{"formula": "Pd2PtSe3", "sg": "P42/mbc", "xc": "r2SCAN", "shear modulus [GPa]": 29, "E [GPa]": 79}
{"formula": "SiS2", "sg": "Ibam", "xc": "HSE06", "magnetic moment [μ_B/atom]": 0.00}
{"formula": "Ba₃CrO₅", "sg": "P4/mmm", "xc": "PBEsol", "average volume per atom [Å³/atom]": 15.6}
{"formula": "Zr₂Ni₂Sn", "sg": "P4₂/mnm", "experimental value": "Zr2Ni2Sn (P4/mbm): volume 17.05 Å³/atom (diffraction)", "xc": "r2SCAN", "average volume per atom [Å³/atom]": 17.0}